Calculations on VAlO$_{3}$ (space group P6$_{3}$/mmc) (spins up-down-up-down) with DFT-LDA yield a total magnetic moment per atom of 0.00 Bohr magnetons per atom. Calculations on AlMn (space group P4/mmm) (+2.4% biaxial strain in the (001) plane, other dimensions held) with DFT (PBEsol) (remark: not the ground state) yield a total magnetic moment per atom of 0.00 Bohr magnetons per atom. Calculations on CoCuO$_{4}$ (space group I4$_{1}$md) (at 12 GPa) with DFT (PBEsol) yield a total magnetic moment per atom of 0.27 Bohr magnetons per atom. With DFT (r2SCAN), we obtain for Co$_{2}$Pt$_{4}$Ni$_{3}$ (space group C2/m) a total magnetic moment per atom of 0.87 Bohr magnetons per atom. Calculations on Fe$_{3}$CoMn$_{2}$ (space group C2/m) (-0.8% biaxial strain in the (001) plane) with DFT (PBEsol) (remark: doubtful) yield a total magnetic moment per atom of 0.17 Bohr magnetons per atom. With LDA (VWN), we obtain for V$_{4}$CrFe$_{3}$ (space group P4/mmm) a total magnetic moment per atom of 0.13 Bohr magnetons per atom. With SCAN+rVV10, we obtain for V$_{2}$IrNi$_{2}$Si$_{4}$ (space group P3m1) a total magnetic moment per atom of 0.20 Bohr magnetons per atom. With hybrid DFT (HSE06), we obtain for ZrVSi$_{2}$O$_{7}$ (space group C2) (spins ferromagnetic) a total magnetic moment per atom of 0.27 Bohr magnetons per atom. With AM05, we obtain for Mn$_{2}$FeAl (space group Fm$\bar{3}$m) (remark: not the ground state) a total magnetic moment per atom of 1.76 Bohr magnetons per atom. Calculations on SnVMoS$_{6}$ (space group P3m1) (at 4 GPa) with r2SCAN+rVV10 yield a total magnetic moment per atom of 0.12 Bohr magnetons per atom. Experiment gives unstrained NiTiO3 (R-3) a saturation moment per atom of 0.446 μB (in a saturating field, 1.5 K, pulsed-field magnetisation). With hybrid DFT (HSE06), we obtain for ilmenite NiTiO3 (space group R-3) (-1% uniaxial strain along [0001]) a total magnetic moment per atom of 0.40 Bohr magnetons per atom. Calculations on ScTiMn4 (space group F-43m) (spins parallel) with BLYP yield a total magnetic moment per atom of 0.37 Bohr magnetons per atom. Experimentally, unstrained Fe3Ge (Pm-3m) has a net moment of 1.65 μB/atom (by magnetisation measurements). Calculations on L12 Fe$_{3}$Ge (+1% uniaxial strain along [001]) with DFT (r2SCAN) yield a total magnetic moment per atom of 1.97 Bohr magnetons per atom. With DFT (r2SCAN), we obtain for cesium hexafluororhenate(IV) (space group P$\bar{3}$m1) (+1.5% biaxial strain in the (0001) plane, other dimensions held) a total magnetic moment per atom of 0.33 Bohr magnetons per atom. Calculations on MgCuZn2O4 (space group I-42m) (on the lattice of MgCdZn2O4) with PBEsol+U yield a total magnetic moment per atom of 0.13 Bohr magnetons per atom. Calculations on ScMnGe (space group Pnma) with hybrid DFT (HSE06) yield a total magnetic moment per atom of 0.00 Bohr magnetons per atom. Calculations on MnCu2Ga (space group Fm-3m) (started as Fm-3m) with r2SCAN-L yield a total magnetic moment per atom of 0.92 Bohr magnetons per atom. When Co0.6Ni0.4 (alloy, Fm-3m) is measured, the saturation moment per atom is 1.33 μB. With BEEF-vdW, we obtain for Co$_{3}$Ni$_{2}$ (space group P4/mmm) a total magnetic moment per atom of 1.27 Bohr magnetons per atom. With DFT-LDA, we obtain for Fe$_{4}$Co$_{4}$PtNi (space group Amm2) (at 5 GPa) a total magnetic moment per atom of 1.56 Bohr magnetons per atom. With DFT-LDA, we obtain for FeAg$_{2}$Cu$_{3}$Sn$_{6}$ (space group P3m1) a total magnetic moment per atom of 0.15 Bohr magnetons per atom. Calculations on BeFe$_{2}$Si (space group P4/mmm) with vdW-DF2 yield a total magnetic moment per atom of 0.28 Bohr magnetons per atom. Calculations on MnCr$_{6}$Al$_{6}$ (space group Immm) with DFT (r2SCAN) (remark: doubtful) yield a total magnetic moment per atom of 0.34 Bohr magnetons per atom. With vdW-DF, we obtain for TiNb$_{3}$Co$_{8}$ (space group P3m1) a total magnetic moment per atom of 0.25 Bohr magnetons per atom. With DFT (r2SCAN), we obtain for MoAsO5 (space group C2/c) (at 4 GPa) a total magnetic moment per atom of 0.14 Bohr magnetons per atom.